First-principles data

Compound, Space group, Case, experimental value, Functional, Remark, Result
Fe4Ni3PdB8, Cm, -, -, revPBE, -, ΔE_mix vs. Pmn21 FeNiB2 and Pmn21 FePdB2 19.22 meV per atom
B1 RbCl(001) surface, -, 16.3-Å-thick slab, "RbCl (Fm-3m): electron affinity = 0.5 eV (film, photoelectric yield with synchrotron radiation)", LDA, -, electron affinity 1.69 eV
titanium hafnium vanadium oxide (Ti2HfVO8), Pm, -, -, revTPSS, doubtful, hole effective mass (harmonic mean over directions) 4.913 m_e
Pd5PtGeSi2, P1, "neutral antisite germanium on the palladium sublattice (GePd) (site 5 of 5), 27-atom supercell, referenced to the pure elements", -, PET-MAD-S 1.6 (machine-learned potential), -, formation enthalpy 1.84 eV
InCuSTe(11-20) surface, R3m, 8.4-Å-thick slab, -, PET-OMAD-S (machine-learned potential), -, γ_surf 0.28 J/m^2
AlB2P3, I-4m2, -, -, GGA-PBEsol, -, hole effective mass (harmonic mean over directions) 0.307 m_e
lead germanide (PbGe5), C2/m, "(001) surface, 9.8-Å-thick slab", -, RPBE+D3, -, calculated band-gap energy 0.00 eV
Nowotny–Juza ZnLiP(110) surface, -, 10.2-Å-thick slab, -, r2SCAN+D3(BJ), -, electron affinity 2.81 eV
ZrGeSb(100) surface, P4/nmm, 5.7-Å-thick slab, -, GGA-PBEsol, -, γ_surf 1.59 J/m^2
ordered Mg0.5Cd0.25Zn0.25O, Cm, -, -, MACE-MPA-0 (machine-learned potential), -, volume per atom 13.3 Å³ per atom
La2SO6(001) surface, C2/c, 12.1-Å-thick slab, -, LDA, -, E_vac − E_VBM 5.14 eV
stannite SnZnCu2S4, -, "neutral antisite zinc on the tin sublattice (ZnSn), 32-atom supercell, referenced to the pure elements", -, MACE-MPA-0+D3(BJ) (machine-learned potential), -, formation enthalpy 0.00 eV
rhodium iridium oxide (RhIrO4), Cmmm, -, -, GGA-PBE, -, volume per atom 10.8 Å³ per atom
Ta4Fe4BiSb3, P-43m, -, -, MACE-MPA-0 (machine-learned potential), -, G_VRH 64.32 GPa; VRH-averaged elastic modulus E 175.7 GPa; ω_max(Γ) of the simulation cell 272.3 cm-1; ΔE_mix vs. F-43m TaFeSb and F-43m TaFeBi -1.694 meV per atom; VRH Poisson's ratio 0.366; longitudinal acoustic velocity (polycrystalline average) 4.996 km/s
vanadium chloride (V2Cl), C222, "(001) surface, 23.0-Å-thick slab", -, r2SCAN+rVV10, -, E_vac − EF 4.57 eV
HfTiNbN3, C2, -, -, GGA-PBEsol, -, mean density of states in a window of roughly ±0.4 eV centred on EF 0.373 states/eV per atom